GaInO3 (R-3) by PBE => crystallographic density Dx 6.642 g/cm^3, mean NN distance 2.013 Å, cell length a 5.305 Å, unit-cell parameter c 14.31 Å, mean distance between the indium site and the 6 closest atoms 2.220 Å
TaNbO4 (Cmmm) by PBE => formation enthalpy -2.52 eV per atom
Ga2AlN3 (P63mc) by r²SCAN => computed bandgap 2.98 eV; vs experimental value: Ga2AlN3 (alloy, P63mc): band gap 4.09 eV (film, photoluminescence peak)
TaTi4C5 (R-3m), -1.5% uniaxial strain along [0001] by GFN1-xTB (tight binding) => strain energy 2.525 meV per atom, longitudinal stress in uniaxial tension (+) or compression (−) -5.429 GPa
rubidium tellurite (C2/m), -2% biaxial strain in the (010) plane by PET-OMAD-S (machine-learned potential) => strain energy 2.419 meV per atom, mean in-plane stress (negative in compression) -0.853 GPa
La2Au4AgAl (R-3m) by PBE => formation enthalpy -0.63 eV per atom
C15 SrPd2 by PET-MAD-S 1.6 (machine-learned potential) => formation enthalpy -0.68 eV per atom
cobalt monotelluride (P63/mmc) by r²SCAN => average volume per atom 17.2 Å³ per atom
lanthanum aluminum germanide (I41md), +1.5% uniaxial strain along [110] by PBE => DOS within ~0.2 eV of EF 0.256 states/eV per atom, strain energy 2.044 meV per atom, longitudinal stress in uniaxial tension (+) or compression (−) 1.722 GPa
GaAlAs2 (R3m) by LDA => computed bandgap 0.78 eV
zinc-blende GaN (F-43m), +3% biaxial strain in the (110) plane, other dimensions held by HSE06@PBE => computed bandgap 2.43 eV; vs experimental value: unstrained GaN (zinc blende, F-43m): band gap 3.28 eV (direct)
CrFeB8 (P2/m) by PBE (remark: doubtful: it includes the strain energy of another functional's geometry) => formation enthalpy -0.24 eV per atom